HfCoSn (P-62c): theory against experiment

### Lattice constant c
| source | value | notes |
|---|---|---|
| PBEsol | 7.054 Å | calculated |
| PBE | 7.146 Å | calculated |
| r2SCAN | 7.115 Å | calculated |
| expt. | 7.054 Å | single crystal, single-crystal X-ray diffraction |

### Lattice constant a
| source | value | notes |
|---|---|---|
| PBEsol | 7.029 Å | calculated |
| PBE | 7.113 Å | calculated |
| r2SCAN | 7.059 Å | calculated |
| expt. | 7.131 Å | single crystal, single-crystal X-ray diffraction |